crystal & symmetry & case & measured & method & remark & result \\
\hline
hexagonal Ba$_{2}$Ag$_{2}$PBi & No. 187 & - & - & MS2 & doubtful: it includes the strain energy of another functional's geometry & formation energy per atom -0.66 eV per atom \\
LaIr3Ge2 & P6/mmm & -1.5% uniaxial strain along [1-100] & - & r²SCAN & - & average DOS within approximately ±0.2 eV of the Fermi level 0.322 states/eV per atom; total energy per atom referenced to zero strain 3.490 meV per atom; σ (uniaxial, tension positive) -4.296 GPa \\
orthorhombic GeZr$_{3}$O$_{8}$ & No. 21 & in the HfZr$_{3}$O$_{8}$ lattice & - & PBE & without LO-TO splitting & highest optical phonon frequency at Γ 718 cm^-1 \\
trigonal Pd$_{3}$P$_{2}$S$_{8}$ (palladium thiophosphate) & No. 164 & uniaxial strain ∥ [1-100]: +3%, transverse dimensions constant & - & rev-vdW-DF2 & - & harmonic mean of the directional hole effective masses 1.340 m_e; total energy per atom referenced to zero strain 1.628 meV per atom; σ (uniaxial, tension positive) 0.739 GPa \\
trigonal Cu$_{2}$GaInO$_{4}$ & No. 164 & - & - & PBEsol & - & incompressibility 146 GPa \\
trigonal BiTe (bismuth monotelluride) & No. 164 & +4.5% shear deformation between [0001] and [1-100] & - & PBE+D3(BJ) & - & total energy per atom referenced to zero strain 8.892 meV per atom; shear stress σ$_{s}$ 1.922 GPa \\
SnSeTe & - & free-standing 2D crystal & - & PBEsol & doubtful & electron work function 5.30 eV \\
Sr2TiCoO6 & P4/mmm & - & - & PBEsol & - & atomic volume 11.1 Å³/atom \\
monoclinic AgNi$_{2}$Al$_{3}$ & No. 10 & - & - & PBEsol & - & formation energy per atom -0.38 eV per atom \\
tetragonal ordered Ga$_{0.4}$Al$_{0.6}$As & No. 119 & - & - & revPBE+D3(BJ) & - & CBM effective mass 0.12 m_e \\
PtPdS$_{4}$ & - & free-standing 2D crystal, biaxial in-plane strain ε = +3% & - & PBE & - & CBM effective mass 0.37 m_e \\
inverse spinel magnesium gallate & No. 74 & - & - & PW91 & - & theoretical E$_{g}$ 2.45 eV \\
YIr2Si2 & I4/mmm & at 9 GPa & - & LDA & - & wavenumber of the lowest-lying optical phonon at the Brillouin zone centre (negative if imaginary) 120.4 cm^-1 \\
beta-CdH$_{2}$O$_{2}$ & - & [11-20] axis strained uniaxially by +4.5% & - & rev-vdW-DF2 & - & theoretical direct gap E$_{g}$,dir 1.919 eV \\
zinc-blende ZnSe & F-43m & -0.75% biaxial strain in the (110) plane & unstrained ZnSe (F-43m): volume = 22.76 Å³/atom (diffraction) & PET-OMAD-S (machine-learned potential) & - & atomic volume 22.2 Å³/atom \\
orthorhombic ordered Ta$_{0.5}$Nb$_{0.5}$O$_{2}$ & No. 65 & - & - & LDA & - & average DOS within approximately ±0.2 eV of the Fermi level 0.481 states/eV per atom \\
orthorhombic In$_{3}$Sb & No. 25 & - & - & PBE & - & average DOS within approximately ±0.2 eV of the Fermi level 0.500 states/eV per atom; ⟨v$_{F}$⟩ 8.296 10⁵ m/s \\
trigonal MgGeNSb & No. 156 & - & - & PBE & without LO-TO splitting & highest optical phonon frequency at Γ 610 cm^-1 \\
fluorite-type lutetium dihydride & - & -2% (001) biaxial strain & unstrained LuH2 (Fm-3m): volume = 10.62 Å³/atom (diffraction) & PET-OMat-S (machine-learned potential) & - & atomic volume 10.3 Å³/atom \\
Ga3AlO6 & Cm & +3.6% uniaxial strain along [100] & Al0.5Ga1.5O3 (alloy, monoclinic beta, C2/m): band gap = 5.15 eV (film, XPS energy loss onset) & HSE06@PBE & - & theoretical direct gap E$_{g}$,dir 4.369 eV \\
orthorhombic AgBi$_{2}$ & No. 63 & - & AgBi2 (phase not stated): band gap = 0 eV (a metal, no gap) & r²SCAN & - & theoretical E$_{g}$ 0.00 eV \\
rhombohedral InGa$_{4}$N$_{2}$Sb$_{3}$ & No. 160 & - & - & PBEsol & - & ρ 5.921 g cm⁻³; mean nearest-neighbor separation 2.256 angstrom; unit cell dimension a 3.923 angstrom; cell parameter along the c axis 49.69 angstrom; ⟨d⟩ from the N site to its 4 NNs 2.217 angstrom \\
orthorhombic TaSbO$_{5}$ & No. 63 & - & - & r²SCAN & - & atomic volume 18.2 Å³/atom \\
trigonal SrGaGeH & No. 156 & - & - & PBE+rVV10L & - & theoretical direct gap E$_{g}$,dir 0.339 eV \\
B2 MgY & - & - & - & WC & - & average DOS within approximately ±0.2 eV of the Fermi level 1.242 states/eV per atom; ⟨v$_{F}$⟩ 2.912 10⁵ m/s \\
hexagonal SrVS$_{3}$ & No. 194 & in the BaVS$_{3}$ lattice & - & r2SCAN+rVV10 & - & net magnetic moment μ 0.20 μ_B/atom \\
hexagonal SnWS$_{4}$ & No. 187 & - & - & LDA & - & formation energy per atom -0.57 eV per atom \\
tetragonal ordered Sn$_{0.1}$Si$_{0.4}$Ge$_{0.5}$ & No. 82 & uniaxial strain ∥ [100]: +2%, transverse dimensions constant & - & GLLB-SC & - & CBM effective mass 0.28 m_e \\
hexagonal ZrSiC$_{2}$ & No. 186 & - & - & r²SCAN & without LO-TO splitting & highest optical phonon frequency at Γ 844 cm^-1 \\
cubic ordered Rb$_{0.5}$K$_{0.5}$Au & No. 225 & at 4 gigapascals & - & PBE & - & theoretical E$_{g}$ 0.00 eV \\
rhombohedral Mg$_{2}$AlGa$_{3}$O$_{8}$ & No. 166 & - & - & HSE06@PBE & - & theoretical direct gap E$_{g}$,dir 5.240 eV \\
Li2GeMoO6 & R-3 & +1.5% shear strain between [11-20] and [1-100] & - & PBEsol & - & mean nearest-neighbor separation 1.905 angstrom; shortest O–X distance (X in the first shell) 1.882 angstrom; largest O–ligand distance in the first coordination shell 1.977 angstrom \\